Compound, Symmetry, System, Theory, Remark, Result, observed
corundum-type diindium trisulfide, -, -, PBEsol, -, volume 22.0 Å3/atom, volume 21.83 Å³/atom (diffraction)
Nb2Ru, "I4/mmm, no. 139", "neutral point defect V(Nb), 27-atom cell", r²SCAN, doubtful, density of states within about 0.4 eV of the Fermi energy 0.690 states/eV per atom, -
ordered BaSe1.5S0.5, "P1, no. 1", -, PBEsol, doubtful, electron effective mass 0.18 m_0, -
Ag2GaBO4(100) surface, "I-4, no. 82", 7.3 Å film, HSE06, -, conduction band minimum below the vacuum level 3.71 eV, -
Y8CN3, "R-3m, no. 166", "neutral point defect Y(i), 48-atom cell, from the pure elements", PBEsol, -, energy of formation 3.66 eV, -
Ta4Pt(100) surface, "I4/m, no. 87", 7.1 Å film, PBEsol, -, WF 3.78 eV, -
La6NbO12, "R-3, no. 148", -, PBEsol, -, volume 15.7 Å3/atom, -
Al2Si2O7(010) surface, "C2/m, no. 12", 12.2 Å film, WC, -, ionisation energy 7.41 eV, -
Sc2InS(11-20) surface, "R-3m, no. 166", 7.1 Å film, r²SCAN, -, density of states within about 0.2 eV of the Fermi energy 0.667 states/eV per atom, -
Ba3Sr2Nb4O15, P3m1, -, MACE-MPA-0 (machine-learned potential), -, volume 14.6 Å3/atom, -
Ti4InGeN2(11-20) surface, "P-6m2, no. 187", 6.0 Å film, PET-OMAD-S (machine-learned potential), -, E_surf 2.05 J/m², -
FeCoPt2, Cm, "(010) surface, 5.4 Å film", r²SCAN, -, WF 4.71 eV, -
CaZnSi, "P6_3/mmc, no. 194", "neutral point defect V(Zn), 54-atom cell", r²SCAN+D3(BJ), -, density of states within about 0.4 eV of the Fermi energy 0.160 states/eV per atom, -
Sb6S3Se2Te4, Cm, "sheet, 2 layers", LDA, doubtful, ionisation energy 5.12 eV, -
ordered In0.5Ga0.5S, "I4/mcm, no. 140", "point defect Si(Ga), 1 in 8", AM05, doubtful: it includes the strain energy of another functional's geometry, substitutional energy 0.24 eV, -
InAlAsSb, "Pmn2_1, no. 31", -, r²SCAN, -, ΔE_f -0.35 eV per atom, -
Zr5Fe4Rh, P4/mmm, "(110) surface, 8.9 Å film", HSE06, -, calculated E_gap 0.00 eV, -
Sr2AlBiO6, "I4/m, no. 87", -, r²SCAN+rVV10, -, ΔE_f -2.56 eV per atom, -
V2Ir9Ni, "P4/mmm, no. 123", -, HSE06, -, density of states within about 0.4 eV of the Fermi energy 0.574 states/eV per atom, -
Sr5Si4, C2/m, "(010) surface, 4.8 Å film", HISS, -, calculated E_gap 0.00 eV, -
MgAu3Cu, "C2/c, no. 15", "point defect Sn(Mg), 1 in 6", r²SCAN, -, unit-cell parameter a 4.794 Å; unit-cell parameter b 14.75 Å; lattice constant c 4.794 Å; avg. dopant–NN distance (12 neighbors) 2.918 Å; volume change per atom 1.392 %, -
dicobalt silicide, "Pnma, no. 62", -, rev-vdW-DF2, -, density of states within about 0.4 eV of the Fermi energy 0.982 states/eV per atom; spin polarization around the Fermi energy -3.00 %; largest single-site spin moment (m_max) 0.270 Bohr magnetons, -
Cs2LuAgF6(110) surface, "Fm-3m, no. 225", 12.9 Å film, N12-SX, -, calculated smallest valence-to-conduction band gap at the same k-point 3.975 eV, -
YbCu2, "P6_3/mmc, no. 194", -, r²SCAN, -, unit-cell parameter a 5.175 Å; lattice constant c 8.415 Å, -
Hf3TiS5Se3, "Cm, no. 8", -, r²SCAN+D3(BJ)-ATM, -, calculated max. energy gap near E_F 0.614 eV; calculated electronic gap between occupied and empty levels 0.614 eV, -
Cs2RbMnO4(100) surface, "Imm2, no. 44", 9.4 Å film, r²SCAN+rVV10, doubtful: it includes the strain energy of another functional's geometry, E_surf 0.45 J/m², -
Ga3Al2P4Sb, Imm2, "(010) surface, 5.9 Å film", r²SCAN, -, E_surf 0.90 J/m², -
Sc8Si4TeSe3, R-3m, -, PET-OMat-S (machine-learned potential), -, "C44 57.73 GPa; frequency of the highest optical mode at Γ in the computed cell 342.7 cm-1; E_mix (ref. Sc2SiTe and Sc2SiSe, both R-3m) 12.53 meV/atom; ν (Hill average) 0.261; polycrystalline longitudinal sound velocity 5.547 km s⁻¹; S-wave velocity of the polycrystalline material 3.155 km s⁻¹", -
NaMg2AlSeS3, Cm, -, PBEsol, -, ρ_calc 2.442 g cm⁻³; mean NN distance 2.377 Å; unit-cell parameter a 8.574 Å; unit-cell parameter b 8.663 Å; lattice constant c 6.535 Å; lattice angle β of the conventional cell 129.9 °, -
A15 trimolybdenum silicide, -, "point defect Ag(Mo), 1 in 24", r²SCAN, -, unit-cell parameter a 4.900 Å; avg. dopant–NN distance (14 neighbors) 2.868 Å; volume change per atom 0.619 %, -
CoNi2Cu, "I-4m2, no. 119", "neutral point defect V(Ni) (site 1 of 2), 36-atom cell, from the pure elements", r²SCAN, -, energy of formation 1.45 eV, -
NiSn, -, "(11-20) surface slab, about 14 Å thick, with Ge for the outermost Sn", HSE06, -, WF 4.52 eV, -